Calculated properties

Compound	Symmetry	System	Theory	Remark	Valence band maximum below the vacuum level [eV]	observed
rubidium bromide	-	(001)-oriented film, film thickness ~10 Å	rSCAN	-	6.17	-
ordered ZnS0.6Se0.4(11-20)	R3m	film thickness 3.8 Å	DFT (LDA)	-	6.12	-
thortveitite-type yttrium disilicate(110)	-	film thickness 5.4 Å	DFT-PBE	-	6.10	-
Ga2AlPAs2	Imm2	(010) surface, 17.8 Å film	HSE06@PBE	-	5.52	-
GaInAsSb	P3m1	(11-20) surface, 8.7 Å film	MS2	-	5.05	-
Al2GaAs3	Imm2	(010) surface, 12.2 Å film	DFT-PBEsol	-	5.17	-
orthorhombic strontium stannate(001)	Pnma	film thickness 11.6 Å	rSCAN	-	6.25	SrSnO3 (Pnma): ionisation energy 7.923 eV (film, 11 nm, in situ UPS)
Ta2Mo2O11	R-3m	sheet, 2 layers	HSE06@PBE	-	9.80	-
delafossite silver indium oxide(11-20)	-	film thickness 4.9 Å	optB88-vdW	-	5.29	-
1T-HfS2	P-3m1	sheet, 3 layers	DFT (LDA)	-	6.47	-
BaCO3	Pnma	(001) surface, 8.9 Å film	PBE+D3	-	4.04	-
BN	P-6m2	sheet, 4 layers	DFT (LDA)	doubtful	6.14	-
ordered AlTe0.5Se0.5	-	free-standing 2D crystal	DFT-r2SCAN	-	5.77	-
bismuth oxybromide	-	free-standing 2D crystal	DFT-PBEsol	-	7.18	-
PbSb2Te4	R-3m	free-standing 2D crystal, layer number N = 1	DFT-r2SCAN	-	5.21	-
K2CdZnBi2	P-6m2	(11-20) surface, 4.8 Å film	DFT-HSE06	-	3.90	-
2H-silicon carbide(10-10)	P6_3mc	hydrogen-terminated film, 10.7 Å thick	DFT-PBE	-	4.95	-
Cd4HgTe5	Imm2	(100) surface, 4.6 Å film	DFT-PBE	-	5.18	-
ordered Mg0.5Cd0.5Se(11-20)	P3m1	film thickness 4.3 Å	DFT-PBEsol	-	6.28	-
thallium iodide	Cmcm	free-standing 2D crystal, number of layers: 3	DFT-r2SCAN	-	5.28	TlI (Cmcm): ionisation energy 5.6 eV (photoelectric emission)
scheelite-type lead tungstate(001)	-	film thickness 5.8 Å	HSE06@PBE	doubtful: the step to a band edge, which was taken from another method's bands, may not hold here	6.76	-
MnBi2S4	R-3m	sheet, 1 layer	DFT (LDA)	-	5.69	-
ordered PbSe0.6Te0.4(100)	C2/m	film thickness 12.9 Å	DFT-PBE	-	4.68	-
Hf2ZrTiS8	P2/m	sheet, 1 layer	r2SCAN+D3(BJ)	-	6.57	-